r²SCAN gives orthorhombic CoFeSi [Pnma, orthorhombic] a largest site-resolved magnetic moment of 2.61 μB, a saturation magnetization of 1.21 T, a Fermi-level spin polarization magnitude of 46 % and an E(lowest non-FM order) − E(FM) of 41 meV per magnetic atom.
r2SCAN+rVV10 gives a trigonal AgTmTe2(10-11) slab [P-3m1, trigonal] (remark: may be polar) a surface formation energy of 0.63 J/m².
DD-r2SCANH with spin-orbit coupling predicts that orthorhombic Cd2SrO3 [Cmcm, orthorhombic] has a calculated band gap Eg of 2.77 eV.
vdW-DF-cx gives rhombohedral Sn2SrP2 [R-3m, rhombohedral] a net magnetization of 0.00 Bohr magnetons per atom.
r2SCAN+rVV10 gives a rhombohedral InTeS2(01-15) slab [R-3m, rhombohedral] a surface formation energy of 0.19 J/m².
r2SCAN+rVV10 gives tetragonal SrKN4 [I4_1/amd, tetragonal] a net magnetization of 0.00 Bohr magnetons per atom.
PBEsol gives RbAu3Sn4 [P4/mmm] a line resistivity at 8 nm linewidth and 300 K (square cross-section) of 33.9 μΩ cm.
r²SCAN gives orthorhombic InZnAgTe3 [C222, orthorhombic] a crystal density of 5.78 g/cm³, an energy relative to competing phases of 15 meV atom⁻¹ and an E_coh of 2.68 eV atom⁻¹.
r²SCAN predicts that orthorhombic HfSc2Se4 [Cmmm, orthorhombic] has a net magnetization of 0.00 Bohr magnetons per atom.
HSE06 gives tetragonal ordered Mg0.5Hg0.25Zn0.25S [I-42m, tetragonal] a calculated band gap Eg of 2.80 eV.
r²SCAN gives orthorhombic Cu3Ni3Ti2 [Pmm2, orthorhombic] (spin-orbit: if heavy) a r2SCAN resistivity of a square wire of width 8 nm at room temperature, including any spin-orbit correction of 29.9 μΩ cm.
phonons alone in r2SCAN, at 300 K predicts that LaCuGe2 [Cmcm] has an electronic mean free path ℓ at room temperature of 7.5 nm and a resistivity due to electron-phonon scattering at room temperature of 36.39 μΩ cm.
r²SCAN predicts that cubic Co2FeTi [Fm-3m, cubic] has a calculated band gap Eg of 0.00 eV.
As measured, ScS (Fm-3m) has a resistivity of 20 μΩ cm (300 K). phonons alone in r2SCAN, at 300 K gives rock-salt scandium monosulfide a r2SCAN electron mean free path at room temperature, including any spin-orbit correction of 2.8 nm and a resistivity due to electron-phonon scattering at room temperature of 31.76 μΩ cm.
HSE06 predicts that monoclinic CdMg5S6 [C2/m, monoclinic] has a calculated band gap Eg of 3.07 eV.
r²SCAN gives cubic InHfCu2 [Fm-3m, cubic] a volume per atom of 16.0 Å³ per atom.
Boltzmann equation in r2SCAN+rVV10 predicts that cubic ordered Mg0.75Zn0.25O [Pm-3m, cubic] has a fraction of the phonon thermal conductivity carried by interband tunneling at room temperature (r2SCAN BTE) of 2.60 %, a lattice thermal conductivity anisotropy ratio κ_max/κ_min at room temperature (BTE, r2SCAN) of 1.00, a lowest principal lattice thermal conductivity at room temperature from the phonon Boltzmann equation with r2SCAN force constants of 25.02 W/(m K), an average phonon linewidth-to-frequency ratio at room temperature from the Boltzmann transport equation with r2SCAN of 1.41 % and an orientation-averaged phonon thermal conductivity at room temperature from r²SCAN Boltzmann transport calculations of 25.02 W/(m K).
phonons at Γ and the response to a field (r2SCAN+rVV10) predicts that tetragonal ordered InAs0.5P0.5 [I-42d, tetragonal] (temperature: 600, carriers: holes, doping: 19) has a static dielectric constant used in AMSET of 13.9 and an effective polar optical phonon energy of 35 meV.
r²SCAN predicts that monoclinic Ba2K2O3 [C2/m, monoclinic] has a crystal density of 3.91 g/cm³, an energy relative to competing phases of 32 meV atom⁻¹ and an E_coh of 4.09 eV atom⁻¹.
Boltzmann equation in r2SCAN+rVV10, with Cu's mass set to 197 gives rhombohedral CuY2Se [R-3m, rhombohedral] (temperature: 300, mass of: Cu, mass: 197.0) (remark: without scattering by electrons or spins; metallic, and in good metals electrons carry most of the heat; the lattice part leaves out scattering by electrons, so may be too high) an average lattice thermal conductivity at room temperature (BTE, r2SCAN) with the atomic mass of one element changed of 3.12 W/(m K), a lattice thermal conductivity along the most conductive direction at room temperature (BTE, r2SCAN, atomic mass of one element changed) of 3.74 W/(m K), a lattice thermal conductivity along the least conductive direction at room temperature (BTE, r2SCAN, one element's atomic mass modified) of 2.81 W/(m K), a κ_lat anisotropy ratio (max/min) at room temperature from the r2SCAN phonon BTE with mass substitution on a single element of 1.33, a κ_lat (avg., isotopically pure, 300 K, r2SCAN-BTE, mass of one element modified) of 3.18 W/(m K) and a r2SCAN phonon thermal conductivity in the a direction at room temperature from Boltzmann transport theory with one element's mass artificially altered of 2.81 W/(m K).
HSE06 predicts that orthorhombic HfAsTe [Immm, orthorhombic] has a calculated band gap Eg of 0.00 eV.
r2SCAN+U predicts that Sc3GaO6 [Ia-3] has a formation energy per atom of -3.46 eV atom⁻¹.
r²SCAN gives a hexagonal AlSc3(20-21) slab [P6_3/mmc, hexagonal] a surface formation energy of 1.30 J/m².
r2SCAN+U predicts that RbV(HPO3)2 [Cmc21] has a formation energy per atom of -2.10 eV atom⁻¹.
a fit to the RPA's screening (on r2SCAN's bands) gives monoclinic CdTlLiSe3 [Cm, monoclinic] a screening wave vector of 1.13 Å⁻¹.
HSE06+D3 predicts that rhombohedral AlZnAsS [R3m, rhombohedral] has a volume per atom of 20.7 Å³ per atom.
r²SCAN gives an orthorhombic FeSc3(010) slab [Cmcm, orthorhombic] a WF of 3.30 eV.
PBEsol gives a tetragonal CuYSb2(001) slab [P4/nmm, tetragonal] a surface formation energy of 0.87 J/m².
r²SCAN gives the (111) surface of TiWB3 [Cmcm] a WF of 4.49 eV.
r2SCAN, from the Fermi surface gives spinel Zr2CuS4 a mean plasma frequency of 3.24 eV.
r²SCAN predicts that anti-rutile dititanium nitride has a phonon-limited electrical resistivity at room temperature in the lowest-resistivity direction of 12.91 μΩ cm.
r²SCAN predicts that a D023 hafnium trialuminide(116) slab [I4/mmm, tetragonal] has a WF of 4.23 eV.